DFT results

Ba4Pt2Zn3 (C2/m) was studied in r²SCAN, where its maximum ρλ over the transport axes equals 67.5 ×10⁻¹⁶ Ω m².
Within r²SCAN, Si-III (at T = 300 K) (remark: metallic, and in good metals electrons carry most of the heat; the lattice part leaves out scattering by electrons, so may be too high) is found to have a lattice component of thermal conductivity (κ_l) of 35 W m⁻¹ K⁻¹ and a phononic thermal diffusivity of 19 mm²/s. Measurements on Si (Ia-3) find a thermal conductivity of 20 W/(m K) (polycrystal, 300 K, measured total).
Within HSE06+SOC, holes in Cd5Te4S (R3m) is found to have a Seebeck coefficient (1e+21 cm⁻³ doping, 300 K) of 28 μV/K.
Within r2SCAN+SOC, CrMn6Ge6 (P6/mmm) is found to have a magnetocrystalline anisotropy K of 0.35 MJ/m³, a magnetic anisotropy energy (MAE) of 0.057 meV per magnetic atom, a magnetocrystalline anisotropy field μ₀H_A of 1.4 T, a hardness parameter κ of 1.05 and a theoretical maximum energy product of 79 kJ/m³.
The 197Au Mössbauer spectrum of AuSnIrSe3 (Cmcm) was studied in r²SCAN, where its quadrupole splitting (QS) at the Au site equals -3.13 mm/s, its gold electric field gradient (V_zz) equals -26.5 ×10²¹ V/m² and its gold electric field gradient (EFG) asymmetry parameter equals 0.85.
Mn2VO3(PO4) (Cm) was studied in r2SCAN+U, where its P a-axis RMS displacement at 298 K equals 0.078 Å, its root mean square displacement (RMSD) of P along the crystallographic b axis at 298 K equals 0.079 Å, its rms thermal displacement of P atoms parallel to c at 298 K equals 0.073 Å, its O a-axis RMS displacement at 298 K equals 0.101 Å, its root mean square displacement (RMSD) of O along the crystallographic b axis at 298 K equals 0.105 Å and its rms thermal displacement of O atoms parallel to c at 298 K equals 0.100 Å.
Within r²SCAN, the 193Ir Mössbauer spectrum of CaLa2Ir2 (P4/mbm) is found to have a quadrupole splitting (QS) at the Ir site of 1.20 mm/s, an iridium electric field gradient (V_zz) of 7.24 ×10²¹ V/m² and an iridium electric field gradient (EFG) asymmetry parameter of 0.67.
HfVIr (Imma) was studied in r²SCAN, where its hafnium electric field gradient (EFG) asymmetry parameter equals 0.39.
NaTl2GdF6 (I4/m) was studied in r2SCAN+SOC, where its magnetocrystalline anisotropy K equals -0.011 MJ/m³ and its magnetic anisotropy energy (MAE) equals -0.011 meV per magnetic atom.
Within HSE06, MnGa2SbO8 (Cmmm) is found to have a theoretical electronic band gap of 0.71 eV.
A missing arsenic atom in RuAsP (Pmn2_1) was studied in DD-RSH-CAM, where its transition level ε(−/0) measured from the VBM equals 0.41 eV and its transition level ε(−/0) measured down from the CBM equals 0.36 eV.
Ba2LaRu3O12 (C2/m) was studied in r²SCAN, where its DOS at E_F equals 0.36 per eV per atom and its γ_band equals 15.3 mJ/(mol K²).
melt-quenched amorphous Ga12Se53S35 (at.%) was studied in r2SCAN with HSE06's shift, where its theoretical band gap energy by the Tauc method equals 1.647 eV.
Within r2SCAN+rVV10, MgB4(100) [Pnma] covered by GeS(100) [Pnma] is found to have an interfacial dipole energy of 0.92 eV.
Within HSE06+SOC, holes in Ba2AgSbO6 (I4/m) is found to have a Seebeck coefficient (1e+18 cm⁻³ doping, 600 K) of 832 μV/K, a Seebeck coefficient (1e+19 cm⁻³ doping, 600 K) of 633 μV/K, a Seebeck coefficient (1e+20 cm⁻³ doping, 600 K) of 436 μV/K and a Seebeck coefficient (1e+21 cm⁻³ doping, 600 K) of 245 μV/K.
Cu4CoGe2S7 (C2) was studied in r²SCAN, where its root-mean-square displacement of Cu along one axis at 298 K equals 0.115 Å, its root-mean-square displacement of Co along one axis at 298 K equals 0.093 Å, its root-mean-square displacement of Ge along one axis at 298 K equals 0.084 Å and its root-mean-square displacement of S along one axis at 298 K equals 0.089 Å.
Within HSE06+SOC, hole carriers in Ca5Al2Sb6 (Pbam) is found to have a Seebeck coefficient (1e+21 cm⁻³ doping, 300 K) of 8 μV/K.
Mg3Nb6O11 (P-3m1) was studied in r²SCAN, where its polaron mass for electrons equals 1.8 mₑ and its polaron-renormalized hole effective mass equals 2.9 mₑ.
A fluorine interstitial in ThNF (R-3m) was studied in r2SCAN with HSE06 band edges, where its transition level ε(−/0) measured down from the CBM equals 3.24 eV.
Within r2SCAN+SOC, FeNi3Zn2 (P4/mmm) is found to have a magnetocrystalline anisotropy K of -0.44 MJ/m³ and a magnetic anisotropy energy (MAE) of -0.063 meV per magnetic atom.
Within HSE06+SOC, Ge2Sb2S5 (P-3m1) is found to have an intrinsic Seebeck coefficient along the a axis at 300 K of -9 μV/K and a S_c (undoped, 900 K) of -25 μV/K.
Within r2SCAN+SOC, hole carriers in CaPbO3 (Pnma) (remark: The undoped crystal's own electrons and holes change the coefficient by 10 μV/K or more up to 10¹⁸ per cm³ at 900 K, and the second set's often at heavier doping and lower temperature too. Those values hang on the gap, and on giving electrons and holes the same relaxation time. r2SCAN usually makes a gap too narrow. HSE06 gives these bands a gap of 1.70 eV) is found to have a maximum power factor per unit relaxation time (PF/τ) at 600 K of 43 ×10¹⁰ W/(m K² s) and a maximum power factor per unit relaxation time (PF/τ) at 900 K of 47 ×10¹⁰ W/(m K² s).
Hole carriers in Bi3InTe6 (R3m) was studied in HSE06+SOC, where its maximum power factor per unit relaxation time (PF/τ) at 300 K equals 3.6 ×10¹⁰ W/(m K² s).
Within r2SCAN+SOC, Ni8Rh2Zn (C2/m) is found to have a magnetocrystalline anisotropy K of 0.11 MJ/m³ and a magnetic anisotropy energy (MAE) of 0.0085 meV per magnetic atom.
Within r²SCAN, LaAuO3 (P2_1/m) is found to have an O a-axis RMS displacement at 298 K of 0.096 Å, a root mean square displacement (RMSD) of O along the crystallographic b axis at 298 K of 0.087 Å and an rms thermal displacement of O atoms parallel to c at 298 K of 0.084 Å.
CsGdAuTe3 (Cmcm) was studied in r2SCAN+rVV10, where its gold electric field gradient (V_zz) equals -9.02 ×10²¹ V/m², its gold electric field gradient (EFG) asymmetry parameter equals 0.67, its Au quadrupolar coupling magnitude equals 119 MHz and its max. NQR freq. (Au) equals 63.9 MHz.
Niobium substituting for hafnium in trigonal HfMo2O8 (P-31c) (Wyckoff position 4f (1/3, 2/3, 0.03), most favorable growth conditions for the defect) was studied in r2SCAN+rVV10 with HSE06 band edges, where its defect formation enthalpy with the Fermi energy at midgap equals -0.37 eV.
The 193Ir Mössbauer spectrum of Ca2IrO4 (P-62m) was studied in r²SCAN, where its quadrupole splitting (QS) at the Ir site equals -1.93 mm/s and its iridium electric field gradient (V_zz) equals -12.0 ×10²¹ V/m².
SnS/PbFI bilayer was studied in r2SCAN+rVV10, where its interface dipole potential step equals 0.109 eV.
Ba3Si6O9N4 (P3) was studied in r²SCAN (remark: signs depend on the cell's orientation), where its nonlinear optical coefficient d22 equals -0.36 pm/V, its nonlinear optical coefficient d11 equals 0.27 pm/V, its nonlinear optical coefficient d31 equals -0.11 pm/V and its nonlinear optical coefficient d33 equals -0.06 pm/V.
Tungsten substituting for vanadium in Sr2VN3 (C2/c) (in the growth environment that most promotes this defect) was studied in r2SCAN with HSE06 band edges (remark: further charges may be stable), where its defect formation enthalpy with the Fermi energy at midgap equals -0.63 eV.
KLaHgBr6 (P-31c) was studied in r2SCAN+rVV10, where its mercury electric field gradient (V_zz) equals -1.69 ×10²¹ V/m², its mercury electric field gradient (EFG) asymmetry parameter equals 0.00, its Hg quadrupolar coupling magnitude equals 15.8 MHz and its max. NQR freq. (Hg) equals 7.89 MHz.